We ran GGA-PBEsol on Sn2Si4C5Ge (Cm, #8) and found that its aggregate shear-wave velocity VS is 4.342 km/s and its Debye temperature from elastic wave velocities is 601.7 K.
When ScInSi2O7 (C2) is calculated with r²SCAN, the aggregate shear-wave velocity VS is 4.162 km/s and the Debye temperature from elastic wave velocities is 609.7 K.
When Si-III is calculated with GFN1-xTB (tight binding), the aggregate shear-wave velocity VS is 4.397 km/s and the Debye temperature from elastic wave velocities is 533.5 K. In the lab, it shows a Debye temperature of 517 K (polycrystal, calorimetric, low-temperature heat capacity). In the lab, Si (Fd-3m) shows a transverse speed of sound of 5.33 km/s.
We ran GGA-PBEsol on Al4PAs3 (Pmm2, #25) and found that its aggregate shear-wave velocity VS is 3.478 km/s and its Debye temperature from elastic wave velocities is 409.6 K.
We ran GGA-PBE on Zn2SeTe (P-4m2, #115) and found that its aggregate shear-wave velocity VS is 2.154 km/s and its Debye temperature from elastic wave velocities is 240.5 K.
When GaCuTe2 (I41/amd, #141) is calculated with GGA-PBEsol, the aggregate shear-wave velocity VS is 2.111 km/s and the Debye temperature from elastic wave velocities is 251.0 K. In the lab, GaCuTe2 (I-42d) shows a transverse speed of sound of 2.12 km/s (by ultrasonic pulses) and a Debye temperature of 226.2 K (low-temperature limit, T to 0 K).
When Sn2HfSiO8 (Cmm2, #35) is calculated with GGA-PBEsol, the aggregate shear-wave velocity VS is 3.940 km/s and the Debye temperature from elastic wave velocities is 586.7 K.
When Al4P3As (R3m) is calculated with PBE+D3(BJ), the aggregate shear-wave velocity VS is 4.130 km/s and the Debye temperature from elastic wave velocities is 496.4 K.
When NbW (Cmmm, #65) (at the lattice parameters of WMo) is calculated with GGA-PBE, the aggregate shear-wave velocity VS is 2.665 km/s and the Debye temperature from elastic wave velocities is 354.1 K.
We ran GGA-PBEsol on CuAu-I-type Ga2AsSb (at the lattice parameters of Al2AsSb) (remark: doubtful: the k-mesh, or the interpolation on it, may be too coarse) and found that its aggregate shear-wave velocity VS is 2.434 km/s and its Debye temperature from elastic wave velocities is 272.4 K.
We ran GGA-PBEsol on AuAgS (Cmcm, #63) and found that its aggregate shear-wave velocity VS is 1.186 km/s and its Debye temperature from elastic wave velocities is 146.5 K.
We ran GGA-PBE on InN (F-43m) and found that its aggregate shear-wave velocity VS is 2.804 km/s and its Debye temperature from elastic wave velocities is 369.7 K. In the lab, InN (wurtzite, P63mc) shows a Debye temperature of 660 K (calorimetric, calorimetry).
When Zn3CaO4 (Amm2, #38) is calculated with MACE-MPA-0+D3(BJ) (machine-learned potential), the aggregate shear-wave velocity VS is 2.210 km/s and the Debye temperature from elastic wave velocities is 313.9 K.
We ran rigid-ion Morse (force field) on AlScO3 (R32, #155) (ordered R3 structure with 29% unlike-atom pairs) and found that its aggregate shear-wave velocity VS is 5.026 km/s and its Debye temperature from elastic wave velocities is 776.0 K. Measurements on AlScO3 (Pnma) find a transverse speed of sound of 4.86 km/s (polycrystal, bulk density 4.15 g/cm3).
We ran PBE+D3(BJ) on Al3PAs2 (P3m1) and found that its aggregate shear-wave velocity VS is 3.643 km/s and its Debye temperature from elastic wave velocities is 430.6 K.
When spinel CdIn2O4 (Fd-3m) is calculated with GGA-PBE, the aggregate shear-wave velocity VS is 2.585 km/s and the Debye temperature from elastic wave velocities is 354.4 K.